Computed values

With r²SCAN, we obtain for HfNi5 (space group F-43m) a net spin moment of 0.24 μB/atom. Calculations on Ca3 Y1 Zn4 (space group #123) with r²SCAN, at 300 K with vibrations yield a phonon-corrected volume V at 300 K from the r2SCAN meta-GGA of 24.33 A^3/atom. Experimentally, MgGeO3 (R-3) has a volume of 9.67 Å³/atom (diffraction). Calculations on ilmenite-type MgGeO3 (space group R-3) with r²SCAN+U yield a V/N of 9.7 A^3/atom. Calculations on Al1 Cs1 O8 Se2 (space group #147) with strained cells' levels (r²SCAN, without spin-orbit coupling) yield a conduction-band deformation potential of 1.7 eV. Calculations on F6 In1 Ni1 (space group #148) with r²SCAN (remark: the magnetic order is undecided) yield a maximum magnetic moment on an individual atom of 2.21 Bohr magnetons, a saturation magnetization of 0.34 T and an energy change from FM to the most stable non-FM ordering of -1 meV per magnetic atom. Calculations on D019 Ti3In(30-31) surface (space group #194) with r²SCAN yield a γ_surf of 1.86 J/m2. With strained cells' levels (r²SCAN, without spin-orbit coupling), we obtain for In1 Li1 S4 Zn2 (space group #121) a hole deformation potential of 1.1 eV. With HSE, we obtain for rhombohedral K2Sn2O3 (space group R-3m) a calculated E_gap of 1.73 eV.